PET-MAD-S 1.6+D3(BJ) (machine-learned potential) gives trigonal tellurium (No. 152) ((11-20) in-plane biaxial strain of +1.5%, no out-of-plane cell relaxation) (remark: without LO-TO splitting) a maximum zone-center phonon frequency (no LO-TO splitting) of 136 cm⁻¹. Experiment gives unstrained Te (trigonal, P3121) a highest zone-centre phonon of 140 cm⁻¹ (300 K, Raman scattering).

GGA-PBEsol predicts that Si2GeSn (No. 156) (+2.4% (11-20) biaxial strain) has a cell volume per atom of 24.4 Å3/atom.

PBE+D3(BJ) gives H2CdO2 (P-3m1) (-1.5% uniaxial strain along [0001], other dimensions held) a lowest zone-centre optic mode frequency (negative when imaginary) of 238.0 cm⁻¹, a relative permittivity ε_r (electronic contribution, averaged over directions) of 3.567, an isotropically averaged refractive index n(λ → ∞) of 1.889 and a refractive index difference n_e − n_o of -0.210. In the lab, unstrained H2CdO2 (P-3m1) shows a refractive index of 1.7 (at 589 nm, along c).

PBE+D3(BJ) predicts that InTaSe4 (No. 10) has a calculated band-gap energy of 0.00 eV.

GGA-PBEsol predicts that CrB-type ZrNi (-0.8% (001) biaxial strain) has a calculated band-gap energy of 0.00 eV. Experimentally, unstrained ZrNi (CrB type, Cmcm) has a band gap of 0 eV (a metal, no gap).

GGA-PBE gives Al4SbAs2P (P-42m) an E_f of -0.40 eV per atom.

vdW-DF-cx predicts that TiCr3O6 (No. 146) has a total DOS at the Fermi energy of 0.384 states/eV per atom, a spin polarization near E_F of -100 % and a maximum spin magnetic moment on a single atom of 2.549 μ_B.

GGA-PBEsol predicts that Ba4Zr3TaO12 (Im-3m) has a calculated band-gap energy of 0.00 eV.

DFT-LDA predicts that Hg2ZnTe3 (No. 5) ([100] axis strained uniaxially by -0.5%) (remark: doubtful) has a direction-averaged hole mass m_h (harmonic mean) of 0.503 mₑ.

GGA-PBE predicts that B1 niobium carbide (remark: without LO-TO splitting) has a maximum zone-center phonon frequency (no LO-TO splitting) of 517 cm⁻¹. As measured, it has a zone-centre TO phonon of 17 THz (zone-centre optical mode, TO and LO not distinguished).

GGA-PBE gives MgSnSe2 (P4/mmm) an average DOS within approximately ±0.2 eV of the Fermi level of 0.086 states/eV per atom, a Voigt–Reuss–Hill shear modulus of 30.07 GPa, a Young's modulus E in the Hill approximation of 75.77 GPa, a C11 of 91.08 GPa, a C12 of 48.39 GPa and a C13 of 19.22 GPa.

PBE0 predicts that LuH2Cl (P6/mmm) has a calculated minimum direct band gap of 2.803 eV.